First-principles data

| Formula | Space group | Case | Theory | Cell volume per atom [Å³/atom] | lab value |
|---|---|---|---|---|---|
| TiMo | Pm-3m | - | PET-OMat-S (machine-learned potential) | 16 | - |
| HgSO$_4$ | F$\bar{4}$3m | - | DFT (PBE) | 26 | HgSO4 (Pmn21): volume 12.65 Å³/atom (diffraction) |
| CsCl-type CuTi | - | initially P4/mmm | MACE-MPA-0 (machine-learned potential) | 15 | CuTi (P4/mmm): volume 14.08 Å³/atom (diffraction) |
| V$_2$CdSe$_4$ | Fd$\bar{3}$m | - | MACE-MPA-0 (machine-learned potential) | 24 | - |